First-principles data

PtSn3Se8 [P-3m1], As on the Se site (site 3 of 4), 12.5% As by r2SCAN+rVV10 (remark: doubtful: two programs disagree under rev-vdW-DF2) -> lattice constant c 23.14 Å, mean dopant–neighbour distance over the 3 closest atoms 2.768 Å, relative variation of the volume per atom -3.333 %
KHgSb [P63/mmc], Se substituting for Sb, 25% Se by DFT (PBEsol) (remark: doubtful) -> lattice constant c 9.622 Å
PbFCl-type BaFI, Te on the I site, 1 in 8 by DFT (PBE) (remark: doubtful) -> lattice constant c 8.486 Å
infinite-layer SrFeO2 [P4/mmm], P substituting for O, 25% P by DFT (PBE) -> lattice constant c 4.342 Å, mean dopant–neighbour distance over the 2 closest atoms 2.250 Å, relative variation of the volume per atom 27.32 %
Pb2MgO3 [P4mm] by rev-vdW-DF2 (remark: doubtful) -> lattice constant c 13.67 Å
wolframite nickel tungstate by DFT-LDA (remark: doubtful) -> lattice constant c 4.839 Å, mean nearest-neighbour distance 1.858 Å, separation of the closest pair of atoms 1.795 Å [experimental value: a = 4.6, b = 5.666, c = 4.912 Å (powder X-ray diffraction, on the paper's own axes)]
MoTiN [I41md], Bi on the Mo site, 10% Bi by DFT (PBEsol) -> lattice constant c 8.356 Å, mean dopant–neighbour distance over the 3 closest atoms 2.517 Å, relative variation of the volume per atom 4.689 %
lead titanate [R3m] by DFT (PBE) (remark: doubtful) -> lattice constant c 7.041 Å
beta-germanium nitride [P63/m], Se on the N site (site 1 of 2), 1 in 16 by DFT (PBEsol) -> lattice constant c 3.181 Å, mean dopant–neighbour distance over the 3 closest atoms 2.399 Å, relative variation of the volume per atom 4.765 %
SnPbSeTe [R3m], Sb on the Te site, 1 in 7 by DFT (PBEsol) (remark: doubtful: the cells may differ in a second way, such as a distortion that only some of them made, so their differences needn't come from the stated change) -> lattice constant c 21.48 Å, relative variation of the volume per atom -1.178 %
indium fluoride [R-3c] by DFT (PBEsol) -> lattice constant c 14.48 Å, mass density 4.670 g/cc, mean nearest-neighbour distance 2.080 Å, mean In–neighbor distance (6 nearest neighbors) 2.080 Å [experimental value: a = 5.41, c = 14.377 Å (diffraction), density 4.39 g/cm³ (hexagonal, 298 K)]
titanium dioxide [P6222], Br on the O site, 16.7% Br by r2SCAN meta-GGA -> lattice constant c 6.547 Å, mean dopant–neighbour distance over the 2 closest atoms 2.539 Å, relative variation of the volume per atom 13.28 %